Computed values

compound  case  lab value  method  result
Cs2AgBiBr6 double perovskite  based on the r²SCAN-rVV10 crystal structure  band gap = 2.1 eV (double perovskite, indirect, approximate)  G0W0@HSE06  calculated energy gap 2.85 eV
rock-salt TaN  -  TaN (P6/mmm): volume = 11.31 Å³/atom (diffraction)  PBEsol  volume per atom 10.5 A^3/atom